Computed values

According to r2SCAN+rVV10 with HSE06 band edges, SiS2 (P2_1/c) has a n type limit below conduction band of -0.39 eV.
According to r2SCAN, the (1 0 0) surface of B2 NiGa (half a plane of Ni termination above Ga) has a surface energy of 1.88 J/m2.
At the r2SCAN level, barium tantalum oxide (Ba2TaO4) (I4/mmm) shows a states at Fermi level with spin-orbit coupling of 0.30 per eV per atom.
At the r2SCAN level, the (0 0 1) surface of yttrium scandium oxide (YSc3O) (P2_1/c) (0.5 Y (out of YSc) termination above Y0.5Sc (out of YSc), Sc2O, Sc2O, YSc, YSc and Sc2O) shows a surface energy of 1.39 J/m2.
According to r2SCAN with HSE06 band edges, antisite Ga on the Cu sublattice (Ga_Cu) in delafossite CuGaO2 (remark: further charges may be stable) has a transition level above valence band (+2/+1) of 0.61 eV, a transition level below conduction band (+2/+1) of 1.84 eV, a transition level above valence band (+1/0) of 1.31 eV and a transition level below conduction band (+1/0) of 1.14 eV.
At the r2SCAN+rVV10 level, the (010) surface of Sr2Au2Bi (Cmmm) (ending in Bi over Sr) shows a work function of 4.51 eV.
At the r2SCAN+rVV10 level, lithium cerium bromide (LiCe2Br6) (C2/m) shows a net moment of 0.33 μB/atom.
At the r2SCAN with HSE06 band edges level, a native In interstitial (In_i) in lanthanum indium sulfide (LaInS3) (Pnma) (growth conditions most conducive to defect formation) (remark: further charges may be stable) shows a formation energy with Fermi level in mid gap of 2.45 eV.
At the r2SCAN level, the (211) surface of CoP3 (Im-3) (ending in P over 2 Co and, on the other side, ending in P over P and P) shows a mean surface energy of 1.84 J/m² and a mean tensile surface stress averaged over directions of 0.4 N/m.
At the r2SCAN with HSE06 band edges level, a Eu-on-Na substitution (Eu_Na) in sodium cadmium uranium nitride (Na4CdU3N8) (R-3m) (3a position, fractional coordinates 0, 0, 0, equilibrated with the crystal's decomposition phases) (remark: further charges may be stable) shows a formation energy with Fermi level at valence band top (charge +2) of -2.18 eV, a formation energy with Fermi level at valence band top (charge +1) of -1.21 eV and a formation energy with Fermi level at valence band top (charge 0) of 0.14 eV.
According to r2SCAN, the N_Nb + Nb_N antisite pair in WC-type NbN (charge: 0) has an energy to exchange two nearby atoms of 17.52 eV.
At the r2SCAN+rVV10 with HSE06 band edges level, a Te-on-Sb substitution (Te_Sb) in stibnite Sb2S3 (Pnma) (4c lattice site at (0.03, 0.25, 0.17) in reduced coordinates) shows a zero phonon line (electron capture at charge 0) of 0.93 eV, a relaxation energy (electron capture at charge 0) of 0.48 eV, a mean phonon energy (electron capture at charge 0) of 21 meV, a lower bound on the Huang Rhys factor (electron capture at charge 0) of 22.7, a classical barrier to nonradiative capture (electron capture at charge 0) of 0.11 eV and an emission peak if radiative (electron capture at charge 0) of 0.46 eV.
In experiments on YOF (R-3m), the formation enthalpy is -1235 kJ/mol (powder, 298 K, oxide melt drop solution calorimetry). At the r2SCAN level, tetragonal YOF shows an energy of formation of -4.19 eV/atom.
At the HSE06 level, the (100) surface of SrV3O7 (Pnma) (ending in Sr over 2 O, O and 2 V, from the bulk band edges) shows an electron affinity of 0.38 eV.
At the r2SCAN with HSE06 band edges level, antisite Se on the Zn sublattice (Se_Zn) in Zn2SeS (P-4m2) shows a zero phonon line (hole capture at charge -1) of 2.01 eV, a relaxation energy (hole capture at charge -1) of 1.12 eV, a mean phonon energy (hole capture at charge -1) of 12 meV, a lower bound on the Huang Rhys factor (hole capture at charge -1) of 92.8, a classical barrier to nonradiative capture (hole capture at charge -1) of 0.17 eV and an emission peak if radiative (hole capture at charge -1) of 0.88 eV.
According to r2SCAN, the (001) surface of Ba2IrO5 (Pnma) (ending in Ba over O) has a moment within spheres of topmost atoms (Ir) of 1.02 μB.